We ran hybrid DFT (HSE06) on SnSiO2F4 (P-1) and found that its theoretical min. direct gap is 5.51 eV and its theoretical band gap with SOC is 5.44 eV. We ran DFT (r2SCAN) on ZrGa<sub>5</sub>ZnN<sub>7</sub> (P2<sub>1</sub>, #4) and found that its theoretical min. direct gap is 2.57 eV. When CsW2O6F (C2) is calculated with hybrid DFT (HSE06), the theoretical min. direct gap is 4.52 eV. We ran hybrid DFT (HSE06) on Na5WSbSe8 (C2) and found that its theoretical min. direct gap is 1.97 eV. We ran hybrid DFT (HSE06) on Nb<sub>2</sub>La<sub>5</sub>O<sub>12</sub> (C2/m, #12) and found that its theoretical min. direct gap is 1.87 eV. When BiSiSe<sub>3</sub> (R-3, #148) is calculated with r²SCAN+rVV10, the theoretical min. direct gap is 1.04 eV. When CoSiN<sub>2</sub> (I-42d, #122) is calculated with HSE06+D3, the theoretical min. direct gap is 3.51 eV, the mass per unit volume is 4.74 g cm⁻³ and the formation energy with respect to competing phases is -168 meV/atom. We ran r²SCAN+U+rVV10 on Co4Mn9O26 (P321) and found that its theoretical min. direct gap is 1.57 eV. We ran hybrid DFT (HSE06) on MgInPTe (Pmn21) and found that its theoretical min. direct gap is 1.89 eV and its theoretical band gap with SOC is 1.73 eV. When SnCs<sub>2</sub>F<sub>4</sub> (Pmmn, #59) is calculated with hybrid DFT (HSE06), the theoretical min. direct gap is 4.86 eV and the theoretical band gap with SOC is 4.68 eV. We ran hybrid DFT (HSE06) on Tl2Sr3O4 (P-3m1) and found that its theoretical min. direct gap is 2.85 eV and its theoretical band gap with SOC is 2.72 eV. When Hg<sub>26</sub>O<sub>28</sub> (C2, #5) is calculated with hybrid DFT (HSE06), the theoretical min. direct gap is 2.55 eV, the theoretical band gap with SOC is 2.61 eV, the mass per unit volume is 9.44 g cm⁻³ and the formation energy with respect to competing phases is 38 meV/atom. We ran hybrid DFT (HSE06) on TiSn2O6 (Pnn2) and found that its theoretical min. direct gap is 3.70 eV, its theoretical band gap with SOC is 3.70 eV, its mass per unit volume is 6.12 g cm⁻³ and its formation energy with respect to competing phases is 26 meV/atom. We ran hybrid DFT (HSE06) on CuK<sub>2</sub>SbSe<sub>4</sub> (I-4, #82) and found that its theoretical min. direct gap is 1.57 eV, its theoretical band gap with SOC is 1.55 eV, its mass per unit volume is 3.93 g cm⁻³ and its formation energy with respect to competing phases is 10 meV/atom. Measurements on Lu3Ga5O12 (Ia-3d) find an optical gap of 5.53 eV (295 K, absorption onset). We ran hybrid DFT (HSE06) on LuGG garnet and found that its theoretical min. direct gap is 5.21 eV and its theoretical band gap with SOC is 5.19 eV. When Li<sub>3</sub>As<sub>4</sub>O<sub>12</sub> (C2/m, #12) is calculated with DFT (r2SCAN), the theoretical min. direct gap is 0.41 eV and the theoretical band gap with SOC is 0.34 eV. We ran hybrid DFT (HSE06) on Ba<sub>4</sub>Sr<sub>3</sub>O<sub>12</sub> (C2/m, #12) and found that its theoretical min. direct gap is 3.42 eV, its theoretical band gap with SOC is 3.41 eV, its mass per unit volume is 5.18 g cm⁻³ and its formation energy with respect to competing phases is 89 meV/atom. We ran hybrid DFT (HSE06) on TaGaO<sub>3</sub> (Pm-3m, #221) and found that its theoretical min. direct gap is 1.74 eV and its mass per unit volume is 7.84 g cm⁻³. When RbNbTeO6 (Imma) is calculated with hybrid DFT (HSE06), the theoretical min. direct gap is 4.46 eV and the theoretical band gap with SOC is 4.13 eV. We ran hybrid DFT (HSE06) on BaCuAuO4 (C2/c) and found that its theoretical min. direct gap is 2.40 eV, its theoretical band gap with SOC is 2.23 eV, its mass per unit volume is 7.71 g cm⁻³ and its formation energy with respect to competing phases is 43 meV/atom. We ran PBE0 on PaTl<sub>3</sub>F<sub>8</sub> (Pm-3m, #221) and found that its theoretical min. direct gap is 5.31 eV, its mass per unit volume is 6.87 g cm⁻³ and its formation energy with respect to competing phases is -10 meV/atom. When GaAg<sub>19</sub>Li<sub>4</sub>Br<sub>24</sub> (P3m1, #156) is calculated with hybrid DFT (HSE06), the theoretical min. direct gap is 2.23 eV. We ran DFT (r2SCAN) on half-Heusler FeTaSb and found that its theoretical min. direct gap is 1.72 eV. When fluorite-type cobaltous fluoride is calculated with r²SCAN+U, the theoretical min. direct gap is 4.82 eV.